At the PET-MAD-S 1.6 (machine-learned potential) level, trigonal AlN3ScY (space group P3m1) (remark: without LO-TO splitting) shows a top zone-centre optical mode of 705 cm⁻¹.
According to PET-OMAD-S (machine-learned potential), CSi3 (space group P3m1) (-0.5% uniaxial strain along [0001]) (remark: without LO-TO splitting) has a top zone-centre optical mode of 704 cm⁻¹.
At the PET-OMat-S (machine-learned potential) level, a 2D slab of AsSbSeTe2 (on the lattice of ScSbSeTe2) (remark: without LO-TO splitting) shows a top zone-centre optical mode of 188 cm⁻¹.
At the DFT (PBE) level, tetragonal AsNb (space group I4_1md) (on the lattice of NbP) (remark: without LO-TO splitting) shows a top zone-centre optical mode of 303 cm⁻¹. As measured, AsNb (I41md) has a highest zone-centre phonon of 268 cm⁻¹ (at room temperature, by Raman spectroscopy, on a single crystal).